DFT results

We ran PET-OMat-S (machine-learned potential) on anatase-type zirconium oxide (I4<sub>1</sub>/amd, no. 141) (-1.5% biaxial strain parallel to (001)) and found that its cell volume per atom is 14.4 Å^3/atom. In experiments on unstrained ZrO2 (P21/c), the volume is 11.74 Å³/atom (diffraction).
When CdZn3S2Te2 (P-4m2) (-1.6% biaxial strain in the (001) plane) is calculated with DFT-LDA, the cell volume per atom is 24.1 Å^3/atom.
When Zn<sub>3</sub>Sn<sub>2</sub>SSe<sub>4</sub> (Cm, no. 8) is calculated with DFT-LDA, the cell volume per atom is 20.6 Å^3/atom.
When Nb<sub>5</sub>As<sub>6</sub> (P6<sub>3</sub>/mcm, no. 193) is calculated with PET-OMat-S (machine-learned potential), the cell volume per atom is 19.0 Å^3/atom.
We ran DFT (PBEsol) on h-MgO (P63/mmc) and found that its cell volume per atom is 11.1 Å^3/atom. Experiment gives MgO (Fm-3m) a volume of 9.34 Å³/atom (296 K, diffraction).
We ran PET-MAD-S 1.6 (machine-learned potential) on Sn<sub>2</sub>K<sub>2</sub>Se<sub>5</sub> (C2/c, no. 15) and found that its cell volume per atom is 30.5 Å^3/atom.
When anatase-type stannic oxide is calculated with PET-OMat-S (machine-learned potential), the cell volume per atom is 14.2 Å^3/atom. When SnO2 (P42/mnm) is measured, the volume is 11.91 Å³/atom (diffraction).
When B<sub>2</sub>NP (P3m1, no. 156) is calculated with DFT-LDA, the cell volume per atom is 8.5 Å^3/atom.
When Ga3Al2N2As3 (R3m) is calculated with DFT (PBE), the cell volume per atom is 18.4 Å^3/atom.
We ran SevenNet-l3i5 (machine-learned potential) on Cd<sub>2</sub>SSe (R3m, no. 160) (ordered, space group R3m, 38% unlike pairs) and found that its cell volume per atom is 28.0 Å^3/atom.
We ran r2SCAN meta-GGA on Zn7S6Se (Imm2) and found that its cell volume per atom is 20.0 Å^3/atom.
We ran PET-OMAD-S (machine-learned potential) on Pt<sub>2</sub>BaS<sub>3</sub> (P4<sub>1</sub>2<sub>1</sub>2, no. 92) and found that its cell volume per atom is 23.4 Å^3/atom. When Pt2BaS3 (P41212) is measured, the volume is 23.55 Å³/atom (diffraction).